With PBE, we obtain for TiZn$_{2}$ (P6$_{3}$/mmc, #194) a computed VBM–CBM gap of 0.00 eV.
With HSE06, we obtain for NaAgMnTe2 (P3m1) a computed VBM–CBM gap of 1.73 eV.
Calculations on Hf$_{3}$Se$_{2}$S$_{4}$ (C2/m, #12) with HSE06 yield a computed VBM–CBM gap of 1.59 eV.
With HSE06, we obtain for ordered KI$_{0.5}$Br$_{1.5}$ (R$\bar{3}$m, #166) a computed VBM–CBM gap of 2.89 eV.
With HSE06, we obtain for KLiSe (P4/nmm, #129) a computed VBM–CBM gap of 3.53 eV.
Calculations on Y2NbReN6 (P21) with DD-r²SCANH with spin-orbit coupling yield a computed VBM–CBM gap of 1.70 eV.
Calculations on Ca5Mg2Rh9B2 (P-6m2) with r²SCAN yield a computed VBM–CBM gap of 0.00 eV.
With HSE06, we obtain for KTaN$_{2}$ (P4$_{1}$2$_{1}$2, #92) a computed VBM–CBM gap of 3.24 eV. When KTaN2 (Pbca) is measured, the band gap is 2.5 eV (powder, diffuse reflectance).
With r²SCAN, we obtain for LuYS3 (Pnma) a computed VBM–CBM gap of 2.53 eV.
With HSE06, we obtain for NaSiH$_{3}$ (Pnma, #62) a computed VBM–CBM gap of 2.56 eV.
With HSEsol, we obtain for Tl$_{3}$NbS$_{4}$ (P$\bar{4}$3m, #215) a computed VBM–CBM gap of 3.89 eV. Measurements on Tl3NbS4 (I-43m) find an optical gap of 2.5 eV (optical transmittance edge).
With PBE, we obtain for AlO(OH) (I2$_{1}$2$_{1}$2$_{1}$, #24) a computed VBM–CBM gap of 3.61 eV.
With r²SCAN, we obtain for WCoSi (Imma) a computed VBM–CBM gap of 0.00 eV.
Calculations on NaBiGa$_{2}$O$_{6}$ (R3, #146) with r²SCAN yield a computed VBM–CBM gap of 1.20 eV.
Calculations on BaVS$_{3}$ (Fdd2, #43) with r²SCAN yield a computed VBM–CBM gap of 0.50 eV.
Calculations on elpasolite Cs2NaBiF6 (Fm-3m) with HSE06 yield a computed VBM–CBM gap of 6.46 eV.